GGA-PBE gives hexagonal close-packed lanthanum metal (ε_biax = +3% in the (0001) plane) a mean Fermi speed of 3.216 10⁵ m/s and a half-trace of the in-plane stress tensor (compression negative) of 1.377 GPa.
GGA-PBEsol predicts that B2 CoFe has a mean Fermi speed of 3.691 10⁵ m/s, a largest single-site spin moment (m_max) of 2.722 μ_B and a relative energy E_rel vs. the CuPt-type polymorph of -106.1 meV per atom. In the lab, it shows an ordered moment of 3 μB (CuZn type, for Fe, ordered state).
GGA-PBE predicts that N2NbOSc [Cmmm, no. 65] (-1% axial strain in the [010] direction) has a mean atomic volume of 16 Å³ per atom.
GGA-PBE predicts that GeN4Si2 [Cc, no. 9] (+1.6% [100] uniaxial strain, lateral dimensions fixed) has an average nearest-neighbor distance of 1.771 Å, a minimum first-shell distance around Si of 1.737 Å and a maximum distance from Si to its first-shell neighbors of 1.797 Å.
PET-OMAD-S (machine-learned potential) predicts that CN5Ti6 [C2/m, no. 12] has a mean atomic volume of 9 Å³ per atom.
HSE gives YAlZrO5 [Amm2] (at 6 GPa) a theoretical band gap of 5.2 eV.
RPBE predicts that SiC [P63/mmc] has a mean atomic volume of 9 Å³ per atom. Experimentally, SiC (R3m) has a volume of 10.33 Å³/atom (diffraction).
r²SCAN+D4 gives Ba2Cu3LuO6 [P4/mmm, no. 123] a mean atomic volume of 14 Å³ per atom. As measured, it has a volume of 14.55 Å³/atom (diffraction).
GGA-PBEsol gives SrPbZr2O6 [Pmm2] (remark: doubtful) a conduction-band effective mass of 1.13 mₑ.
revTPSS gives IF3 (iodine(III) fluoride) [Cmc2_1, no. 36] (strained +1.5% in shear between [001] and [010]) a hole effective mass (harmonic mean over directions) of 1.458 mₑ.
GGA-PBE predicts that HfN3W2 [P-3m1, no. 164] (16 GPa) has a mean atomic volume of 10 Å³ per atom.
SCAN gives Mn3Sn2V3 [P-6m2, no. 187] (ε_biax = +0.8% in the (0001) plane) (remark: doubtful) an average DOS within approximately ±0.2 eV of the Fermi level of 0.838 states/eV per atom, a degree of spin polarisation around E_F of 2.11 % and a largest single-site spin moment (m_max) of 1.870 μ_B.
r²SCAN+rVV10 predicts that BiMn2O6Sr [I4mm, no. 107] (-3.6% axial strain in the [100] direction) has an average DOS within approximately ±0.2 eV of the Fermi level of 0.111 states/eV per atom, a degree of spin polarisation around E_F of 100 % and a largest single-site spin moment (m_max) of 2.967 μ_B.
PBE+D3(BJ) predicts that NiS (nickel sulphide) [P4/nmm, no. 129] has a formation enthalpy of -0.4 eV per atom. In the lab, NiS (phase not stated) shows a formation enthalpy of -79 kJ/mol.
HSE gives ordered Mg0.4Cd0.2Zn0.4O [R3m, no. 160] (+1.5% axial strain in the [0001] direction) a theoretical band gap of 2.0 eV.
GGA-PBEsol gives Cd3Se2Te [Cmc2_1, no. 36] (-2.4% axial strain in the [100] direction) an energy relative to the unstrained structure of 2.297 meV per atom and a σ_uniaxial (tensile > 0) of -1.025 GPa.